Simulation summary

crystal	space group	functional	bulk modulus [GPa]	experiment
rhombohedral Li2TaSbO6	R-3	DFT (PBE)	150	-
GeSi	Fm-3m	GFN1-xTB (tight binding)	109	-
trigonal Ge2V2Te5	P-3m1	PET-OMat-S (machine-learned potential)	26	-
NiAg	P4/mmm	EAM (force field)	127	-
orthorhombic HfZrGa	Ima2	PET-OMAD-S (machine-learned potential)	106	-
fluorite-type PtSn2	-	DFT (LDA)	109	-
B2 cobalt monoaluminide	Pm-3m	DFT (PBEsol)	195	bulk modulus 162 GPa
fcc platinum	-	AM05	293	bulk modulus 278 GPa (compressibility)
rhombohedral manganese monosulfide	R-3m	MACE-MPA-0 (machine-learned potential)	54	MnS (alabandite, Fm-3m): bulk modulus 81 GPa (isothermal, static compression)
monoclinic TaW2Mo	P2/m	EAM (force field)	265	-
orthorhombic IrRuGe2	Pmc2_1	PET-OMAD-S (machine-learned potential)	196	-
orthorhombic titanium orthosilicate	Cmmm	rigid-ion Morse (force field)	268	-
tetragonal ordered Cs0.5Na0.5NbO3	P4/mmm	DFT (PBEsol)	186	-
hexagonal Pb3SeTe2	P-6m2	rev-vdW-DF2	40	-
tetragonal ordered MgSe0.25Te0.75	P-4m2	DFT (PBEsol)	39	-
trigonal PbGe7	P3m1	PET-OMAD-S (machine-learned potential)	55	-
Sn2GeSi5	R3m	GFN1-xTB (tight binding)	70	-
In2PAs	P3m1	PET-OMat-S (machine-learned potential)	52	-
tetragonal ordered Sn0.0625Ge0.0625Si0.875	P-4m2	PET-OMat-S (machine-learned potential)	80	-
tetragonal Sr2HfNbO6	P4/mmm	MACE-MPA-0 (machine-learned potential)	162	-
trigonal NbSi5C6	P3m1	GFN1-xTB (tight binding)	182	-
trigonal Ta3Mo3C4Si2	P-3m1	SevenNet-l3i5 (machine-learned potential)	200	-
cubic WNiAl2	Fm-3m	DFT (PBE)	162	-
orthorhombic Fe2IrPtNi4	Pmm2	PET-OMat-S (machine-learned potential)	120	-